First-principles data

Q: What does PBE0 give for the lithium strontium indium telluride Li₃SrInTe₄ (P4̄3m)?
A: The theoretical lowest direct band-gap energy E_dir is 2.460 eV.

Task: estimate the HSE06@PBE result for ordered Sn₀.₂₅Si₀.₇₅C (Amm2) (+1.6% uniaxial strain along [100]).
Answer: theoretical lowest direct band-gap energy E_dir 2.153 eV

Q: What does PBE0 give for the lead zirconium titanium oxide Pb₃ZrTi₂O₉ (P4/mmm)?
A: The theoretical lowest direct band-gap energy E_dir is 3.760 eV.

Task: estimate the HSE06@PBE result for Ge2N2O (Cmc21).
Answer: theoretical lowest direct band-gap energy E_dir 4.422 eV

Q: What does r2SCANh give for the lead zirconium tin selenide Pb₂ZrSnSe₆ (Cm)?
A: The theoretical lowest direct band-gap energy E_dir is 1.585 eV.

Task: estimate the HSE06@PBE result for Ba₂PbGeF₁₂ (C2/m).
Answer: theoretical lowest direct band-gap energy E_dir 5.541 eV

Task: estimate the HSE03 result for barium titanium trisulfide (Amm2) (remark: doubtful: the step to a band edge, which was taken from another method's bands, may not hold here).
Answer: theoretical lowest direct band-gap energy E_dir 0.988 eV
As measured, BaTiS3 (hexagonal, P63cm) has a band gap of 0.3 eV (approximate value).

Q: What does DFT (r2SCAN) give for ordered InGa₀.₅Al₀.₅O₃ (R3) (+1.5% uniaxial strain along [11-20])?
A: The theoretical lowest direct band-gap energy E_dir is 2.787 eV.

Task: estimate the AM05 result for the tin tungsten oxide SnWO₅ (I4mm).
Answer: theoretical lowest direct band-gap energy E_dir 2.179 eV

Task: estimate the GW (G0W0 from PBEsol) result for γ-gallium monoselenide.
Answer: theoretical lowest direct band-gap energy E_dir 1.683 eV
As measured, GaSe (R3m) has a band gap of 2.1 eV (Photoluminescence).

Task: estimate the HSEsol result for Al4P3As (R3m) (+4.5% shear strain between [0001] and [11-20]).
Answer: theoretical lowest direct band-gap energy E_dir 2.655 eV

Task: estimate the HSE06@PBE result for forsterite (dimagnesium silicate) (Pnma) (+1.6% uniaxial strain along [100]).
Answer: theoretical lowest direct band-gap energy E_dir 6.704 eV
When unstrained Mg2SiO4 (forsterite, Pnma) is measured, the band gap is 8.7 eV (300 K, normal-incidence specular reflectance).